DFT results

At the PBEsol+U level, the (100) face of O2Ti(B) (No. 12) (slab thickness = 5.8 Å) (remark: doubtful: it includes the strain energy of another functional's geometry) shows a surface energy γ of 0.64 J/m². Experiment gives TiO2 (rutile, P42/mnm) a mean surface energy of 2.2 J/m² (anhydrous surface).

According to GGA-PBE, rock-salt CNb (remark: doubtful: it includes the strain energy of another functional's geometry) has a formation energy per atom of -0.61 eV atom⁻¹. Experiment gives CNb (Fm-3m) a formation enthalpy of -0.715 eV/atom (298 K).

According to PET-OMAD-S (machine-learned potential), ordered Sn0.25Si1.25Ge0.5C (No. 156) has a Voigt–Reuss–Hill shear modulus of 64.62 GPa, an E_VRH of 166.2 GPa, an elastic stiffness c11 of 203.9 GPa, an elastic stiffness c12 of 76.75 GPa, an elastic stiffness c13 of 83.25 GPa and an elastic stiffness c33 of 286.4 GPa.

According to GGA-PBE, AlGaInO6Sc (No. 146) (remark: doubtful: it includes the strain energy of another functional's geometry) has an excess enthalpy over a mechanical mixture of R3 InGaAl2O6 and R3 InGaSc2O6 of -2.526 meV/atom.

According to r²SCAN, the (001) surface of GeSiO4 (C2) (12.7 Å film) has a calculated band-gap energy of 3.65 eV.

At the GGA-PBE level, the (110) surface of B2 CoFe (Pm-3m) (6.0 Å film) shows an electronic DOS in a window of about ±0.2 eV centered on the Fermi energy of 0.754 states/eV per atom, a spin polarisation in the vicinity of the Fermi level of -60.09 % and a largest atomic spin magnetic moment of 2.894 μB.

At the PET-OMat-S (machine-learned potential) level, a neutral missing Cl atom in vacancy-ordered double perovskite Cl6Rb2Te (relative to the pure elements, supercell of 36 atoms) shows a formation enthalpy of 2.03 eV.

At the r²SCAN level, a Pt atom occupying a Ni lattice site (site 3 of 3) in copper nickel sulfide (CuNiS2) (No. 156) (1 in every 9 substituted) (remark: doubtful: it includes the strain energy of another functional's geometry) shows an energy of substitution of 0.44 eV.

According to r²SCAN, Mg2Zn3Cd3O8 (Pm) has a formation energy per atom of -1.76 eV atom⁻¹.

According to LDA, the (11-20) face of lead silicide (PbSi9) (No. 160) (slab thickness = 7.9 Å) (remark: doubtful: it includes the strain energy of another functional's geometry) has a surface energy γ of 1.31 J/m².

According to GGA-PBEsol, InGa2Sb3 (Imm2) has a formation energy per atom of -0.10 eV atom⁻¹.

According to HSE03, a free-standing 2D crystal of AgP2Se6V (No. 5) (2 ML) (remark: doubtful: this k-mesh is coarse for a metal) has an E_vac − E_VBM of 5.92 eV.

According to GGA-PBEsol, an Al atom occupying a Si lattice site in O4SiZr (No. 216) (1 in every 4 substituted) has a net spin magnetic moment per cell of 1 μB and a largest atomic spin magnetic moment of 0.113 μB.

According to r²SCAN, a (010) thin film of titanium platinum silicide (TiPtSi2) (around 9 Å in thickness, indices relative to the ordered structure's axes, outermost Si exchanged for Al) has an electronic DOS in a window of about ±0.2 eV centered on the Fermi energy of 0.543 states/eV per atom.

According to GGA-PBE, SeSnTeZn (No. 160) has a volume per atom of 28.6 Å³/atom.

At the LDA level, a free-standing 2D crystal of BiSbSnTe4 (No. 160) (2 ML) (remark: doubtful) shows an E_vac − E_CBM of 4.64 eV.

At the GGA-PBE level, the (001) face of hafnium titanium vanadium nitride (HfTi2V2N5) (No. 71) (slab thickness = 15.0 Å) shows a calculated band-gap energy of 0.00 eV.

At the GGA-PBE level, the (100) face of ruthenium nickel silicide (RuNiSi2) (No. 4) (slab thickness = 4.6 Å) (remark: doubtful: it includes the strain energy of another functional's geometry) shows a surface energy γ of 2.33 J/m².

At the GGA-PBEsol level, a Pd atom occupying a Rh lattice site in delafossite CuO2Rh (No. 166) (dopant: Pd, 25%) shows a calculated largest gap near E_F of 0.226 eV and a calculated energy gap between occupied and unoccupied states of 0.000 eV. Measurements on undoped CuO2Rh (3-layer polytype, R-3m) find a band gap of 1.9 eV (powder, absorption edge in diffuse reflectance).

According to AM05, intermetallic Fe4Pt5Ni7 (No. 35) (remark: doubtful: it includes the strain energy of another functional's geometry) has a formation energy per atom of -0.14 eV atom⁻¹.

At the PBE+D3(BJ) level, a neutral As interstitial in WZ AlAs (48-atom supercell, As-rich conditions) (remark: doubtful: it includes the strain energy of another functional's geometry) shows a formation enthalpy of 2.49 eV.

According to r²SCAN, a neutral Ga-on-Al antisite (site 3 of 3) in gallium aluminum arsenide (GaAl5As6) (No. 12) (relative to the pure elements, supercell of 36 atoms) (remark: doubtful: it includes the strain energy of another functional's geometry) has a formation enthalpy of 0.70 eV.

At the GGA-PBEsol level, As substituting for S in a sheet of MoSSe (8.33% As) shows a separation of the outermost nuclei along the surface normal of 3.478 Å, an average distance from the dopant site to its 3 nearest neighbors of 2.567 Å and a ΔA_atom/A_atom of 0.067 %.

At the GGA-PBEsol level, a B2NP(11-20) slab (No. 160) (slab thickness = 4.3 Å) shows an average nearest-neighbour interatomic distance of 1.609 Å, a geometric slab thickness excluding atomic radii of 3.600 Å and a minimum interatomic distance of 1.444 Å.

According to PW91, MgS2SeZn2 (No. 156) has an electron band mass of 0.17 m0.

At the r²SCAN level, a Pb atom occupying a Sc lattice site in scandium bismuth oxide (ScBiO3) (No. 161) (1 in every 6 substituted) shows a calculated largest gap near E_F of 1.640 eV and a calculated energy gap between occupied and unoccupied states of 0.375 eV.

At the PET-OMat-S (machine-learned potential) level, Al2InGa2P3As2 (Cm) shows a Voigt–Reuss–Hill shear modulus of 39.87 GPa, an E_VRH of 100.0 GPa, a maximum phonon frequency at Γ (simulation cell) of 411.0 1/cm and an excess enthalpy over a mechanical mixture of Cm In3Ga2P3As2 and Cm Al3Ga2P3As2 of 5.399 meV/atom.

At the GGA-PBEsol level, an ordered InP0.4As0.2Sb0.4(11-20) slab (No. 160) (slab thickness = 4.4 Å) shows a calculated E_g (direct) of 1.601 eV.

According to WC, Bi substituting for Sn in SnGeO4 (P-421m) (1 in 4) (remark: doubtful: it includes the strain energy of another functional's geometry) has an energy of substitution of 2.96 eV.

At the GGA-PBEsol level, an intermetallic CoCuAl2(110) slab (No. 123) (slab thickness = 4.0 Å) (remark: doubtful) shows a spin polarisation in the vicinity of the Fermi level of -42.44 %.

At the PET-OMAD-S (machine-learned potential) level, rock-salt LuSe (Fm-3m) shows an elastic stiffness c11 of 154.7 GPa, an elastic stiffness c12 of 15.81 GPa and an elastic stiffness c44 of -15.74 GPa.

According to GGA-PBE, a Ga atom occupying a Si lattice site (next to 1 Mo, 5 Si and 4 W) in tungsten molybdenum silicide (W2MoSi6) (No. 69) (1 in every 18 substituted) (remark: doubtful) has an electronic DOS in a window of about ±0.4 eV centered on the Fermi energy of 0.168 states/eV per atom.